Computed values

Q: What does LDA give for a neutral S vacancy (next to 2 Ge and 1 Sn) in SnSiGe2S4Se4 (space group Pm) (24-atom cell) (remark: doubtful)?
A: The density of electronic states g(E) within roughly 0.4 eV on either side of the Fermi level is 0.142 states/eV per atom.

Q: What does HSE06 give for the (112̄0) face of hexagonal tungsten disilicide (space group P6₄22, No. 181) (10.0 Å film)?
A: The electron work function is 4.7 eV.
As measured, WSi2 (I4/mmm) has a work function of 4.62 eV.

Task: estimate the PBEsol result for the (010) face of ordered Ta₀.₅Nb₀.₅WO₄ (space group Cmm2, No. 35) (3.5 Å film).
Answer: electron work function 5.2 eV

Task: estimate the LDA result for the (110) surface of AlSb (space group F-43m) (8.8 Å film).
Answer: E_surf 0.7 J m-2

Q: What does r2SCAN give for a neutral Ge interstitial in Mg2GeSiO6 (space group R3) (40-atom cell)?
A: The calculated max. energy gap near EF is 2.388 eV and the calculated electronic gap between occupied and empty levels is 2.388 eV.

Q: What does PBEsol give for the (101̄0) face of wurtzite aluminum arsenide (13.9 Å film)?
A: The average distance from each atom to its closest neighbor is 2.432 Å, the separation of the film's two opposite outermost atomic planes is 12.09 Å and the minimum nearest-neighbour distance is 2.361 Å.

Q: What does PBE+D4 give for Al5P2As3 (space group Imm2)?
A: The mh* (harmonic average over directions) is 0.288 m_e.

Q: What does PBEsol give for a neutral Se vacancy defect (site 2 of 3) in a sheet of ordered BiSbSe₁.₅Te₁.₅ (20-atom cell) (remark: doubtful)?
A: The E_vac − E_CBM is 4.6 eV.

Q: What does AM05 give for the (110) face of anatase hafnium oxide (5.7 Å film)?
A: The E_vac − E_CBM is 2.5 eV.
Experiment gives HfO2 (phase not stated) an electron affinity of 2.7 eV.

Task: estimate the HSE06@PBE result for the (112̄0) face of ordered Ge₀.₂₅Si₀.₇₅ (space group R3m, No. 160) (3.9 Å film, hydrogen-capped).
Answer: ionization energy 5.4 eV

Task: estimate the PBEsol result for osmium dioxide (space group P4₂/mnm, No. 136).
Answer: ΔEf -1.0 eV per atom
As measured, OsO2 (P42/mnm) has a formation enthalpy of -70.4 kcal/mol (298 K).

Q: What does WC give for the (112̄0) face of ZnInAlO₄ (space group R3m, No. 160) (8.2 Å film) (remark: doubtful: it includes the strain energy of another functional's geometry)?
A: The E_surf is 1.4 J m-2.

Task: estimate the PBE result for the (101̄0) face of Mg₅Ge (space group R32, No. 155) (4.7 Å film).
Answer: E_surf 0.7 J m-2

Q: What does PBEsol give for Al₂HfMoO₈ (space group Cm, No. 8) (remark: doubtful)?
A: The mh* (harmonic average over directions) is 7.705 m_e.

Q: What does r2SCAN give for a (001) film of VW₂ (about 13 Å thick ({110} on the underlying cubic axes))?
A: The calculated energy gap is 0.0 eV.

Task: estimate the PBE result for the (112̄0) face of wurtzite boron phosphide (14.4 Å film).
Answer: calculated lowest direct bandgap 1.335 eV
Measurements on BP (F-43m) find a smallest direct gap of 4.25 eV (film, photo- and electroreflectance).

Task: estimate the PET-OMat-S+D3(BJ) (machine-learned potential) result for a sheet of WSSe (space group R3m, No. 160) (4 layers).
Answer: cleavage energy Ecl 0.6 J m-2

Task: estimate the LDA result for a sheet of alpha-germanium monosulfide (4 layers).
Answer: E_vac − E_CBM 3.8 eV
As measured, GeS (Pnma) has an electron affinity of 4.11 eV (photoemission ionisation energy minus band gap).

Q: What does PBE give for ordered Si₀.₃₇₅Ge₀.₆₂₅ (space group P4̄3m, No. 215)?
A: The average volume per atom is 23 Å3/atom.

Task: estimate the r2SCAN result for a (10-10) film of indium antimonide (about 12 Å thick).
Answer: E_vac − E_CBM 3.9 eV

Task: estimate the SCAN result for SrCd (space group Pm-3m).
Answer: average volume per atom 32 Å3/atom
Experiment gives SrCd (Pm-3m) a volume of 32.07 Å³/atom (diffraction).

Task: estimate the PBE result for a neutral Se vacancy in a sheet of HfSe2 (under +1% of biaxial strain in its plane, 36-atom cell, Hf-rich) (remark: doubtful: it includes the strain energy of another functional's geometry).
Answer: formation energy E_f 1.2 eV

Q: What does PBEsol give for YCI (space group C2/m) (remark: doubtful: it includes the strain energy of another functional's geometry)?
A: The ΔEf is -1.0 eV per atom.

Task: estimate the r²SCAN+rVV10 result for a sheet of PbAs₂Se₂Te₂ (space group R3̄m, No. 166) (2 layers).
Answer: ionization energy 5.1 eV